At the DFT (PBE) level, a C_N center (next to 1 In, 4 Sc and 1 Y) in YScInN₃ (Imm2) (6.67% C doping, -1% biaxial strain in the (100) plane) shows a lattice constant a of 3.311 Å, a lattice constant b of 3.375 Å, a lattice constant c of 14.03 Å, a mean distance from the doped site to its 6 nearest neighbours of 2.362 Å and a change in volume per atom of 0.468 %.
At the DFT (PBE) level, the (112̄0) GaAlAsSb surface (P3m1) (4.1 Å slab) (remark: doubtful: it includes the strain energy of another functional's geometry) shows a surface energy of 0.41 J/m2.
At the vdW-DF2 level, an isolated sheet of TiSSe (P3m1) (4-layer slab) shows a density of states within about 0.2 eV of the Fermi level of 0.220 states/eV per atom.
At the DFT (PBEsol) level, a (101̄0) thin film of NiZnSn₂ (approx. thickness 7 Å, In instead of the outermost Sn) shows a work function of 3.94 eV.
According to rev-vdW-DF2, Cu₂ZnSnSeS₃ (P1) has an energy of mixing from Cu2ZnSnS4 and Cu2ZnSnSe4 in the I-4 structure of 2.835 meV/atom.
At the DFT (PBE) level, a Te_Br center in Na₄Br₃Cl (Pm3̄m) (with 8.33% tellurium) shows a net spin moment of the cell of 1 μB and a largest spin moment on one atom of 0.490 μB.
At the DFT (PBEsol) level, a Va_Ni× center (site 2 of 4) in FePtPd₂Ni₄ (Pmm2) (32-atom supercell at -0.5% (010) epitaxial strain, {100} in tetragonal indexing) shows a mean outward shift of the defect site's first shell of neighbours of -0.009 Å and a largest shift of a host atom of 0.047 Å.
According to vdW-DF2, the (112̄0) HfAuGa surface (P6̄m2) (8.9 Å slab) (remark: doubtful: it includes the strain energy of another functional's geometry) has a surface energy of 1.05 J/m2.
According to PW91, a (001) thin film of TiC (approx. thickness 9 Å, Hf instead of the outermost Ti) has a work function of 3.92 eV.
According to DFT (PBEsol), the (001) FeSi-type OsSi surface (9.5 Å slab) has a work function of 4.96 eV.
At the DFT (PBE) level, a (111) thin film of AuIn₂ (approx. thickness 11 Å, Si instead of the outermost In) shows a density of states within about 0.2 eV of the Fermi level of 0.326 states/eV per atom.
According to DFT-LDA, In5GaN3As3 (P31m) has a bulk modulus of 83 GPa.
According to vdW-DF-C09, the (110) ScVSi₄ surface (F222) (8.4 Å slab) (remark: doubtful: it includes the strain energy of another functional's geometry) has a surface energy of 2.29 J/m2.
At the SCAN level, Zn₃S₂Se (R3m) shows a theoretical widest gap near the Fermi level of 2.051 eV and a theoretical gap between filled and empty levels of 2.051 eV.
According to DFT (PBEsol), the (010) AuGaO₃ surface (Cc) (12.5 Å slab) has a mean distance to the nearest neighbour of 1.913 Å, a distance between the film's outermost nuclei of 11.19 Å and a shortest distance between two atoms of 1.795 Å.
At the DFT (PBEsol) level, Mo₂WO₉ (Cmmm) shows a density of 4.825 g/cm³, a mean distance to the nearest neighbour of 1.896 Å, a lattice constant a of 7.373 Å, a lattice constant b of 12.79 Å, a lattice constant c of 3.793 Å and a mean distance from W to its 6 nearest neighbours of 1.900 Å.
At the HSE06 hybrid DFT level, a neutral Se-on-Pd antisite (site 1 of 2) in PdSeS (P21/c) (24-atom cell) shows a theoretical widest gap near the Fermi level of 0.600 eV and a theoretical gap between filled and empty levels of 0.600 eV. As measured, undoped PdSeS (alloy, Pbca) has a band gap of 0.65 eV.
According to DFT (PBE), Fe12Pt2SiGe (I4/mmm) has a density of states within about 0.4 eV of the Fermi level of 0.854 states/eV per atom, a spin polarisation near the Fermi level of -32.06 %, a largest spin moment on one atom of 2.671 μB and an energy of mixing from Fe6PtGe and Fe6PtSi in the P4/mmm structure of 0.919 meV/atom.
According to HSE06@PBE, an O_C center in C (I4₁/amd) ((001)-oriented, in-plane biaxial strain of -1%, 1 of 32 sites doped) has a theoretical widest gap near the Fermi level of 1.979 eV and a theoretical gap between filled and empty levels of 1.582 eV. Experiment gives undoped C (diamond, Fd-3m) a band gap of 5.33 eV.
According to revPBE, a Va_O× center in KTaO₃ (Pm3̄m) (periodic cell with 40 atoms) (remark: doubtful: the moment doesn't fit the electron count, so bands are partly filled on this k-mesh) has a net spin moment of the cell of 1.231 μB and a largest spin moment on one atom of 0.174 μB.
According to DFT (PBE), the (001) β-Ag₂Se surface (3.8 Å slab) has an ionization energy of 4.53 eV.
At the DFT (PBEsol) level, Ca₆Ag₆SbAsP₄ (P6̄) shows a bulk modulus of 72 GPa.
According to MACE-MPA-0+D3(BJ) (machine-learned potential), Zr₂GeSiO₈ (I4̄) has a volume of 10.4 Å³/atom.
According to HSE06 hybrid DFT, the (110) surface of NbN (I41md) (6.1 Å film) has a theoretical band gap of 0.69 eV. As measured, bulk NbN (Fm-3m) has a band gap of 0 eV (a metal, no gap).
At the DFT (PBE) level, ScNbB₂ (Pmn2₁) shows a lattice constant a of 3.162 Å, a lattice constant b of 6.478 Å and a lattice constant c of 4.778 Å.
According to vdW-DF2, the (112̄0) LiNiO₆I surface (P312) (7.5 Å slab) (remark: doubtful: it includes the strain energy of another functional's geometry) has a surface energy of 1.24 J/m2.
At the DFT (PBE) level, KCaCO₃F (P6̄m2) shows a theoretical band gap of 4.36 eV.
According to PBE+D3(BJ), an isolated sheet of CdGeI₄ (Pm) (2-layer slab) has a mean distance to the nearest neighbour of 3.003 Å, a height between the outermost atoms of 10.39 Å and a mean spacing of the layers of 6.868 Å.
According to DFT-LDA, the (001) Ge-III surface (H-terminated 3.6 Å slab) (remark: doubtful: the cells may differ in a second way, such as a distortion that only some of them made, so their differences needn't come from the stated change) has an electron affinity of 2.67 eV.
According to optB88-vdW, a sheet of alpha-TiCl3 (R-3) (2 layers) has a work function of 5.32 eV.
At the PET-OMat-S (machine-learned potential) level, Sr4Al3GaSi4H4 (P3m1) shows a bulk modulus of 51 GPa.
According to PBE+D3(BJ), the (001) α-SrSi₂ surface (6.6 Å slab) (remark: doubtful: it includes the strain energy of another functional's geometry) has a surface energy of 1.13 J/m2.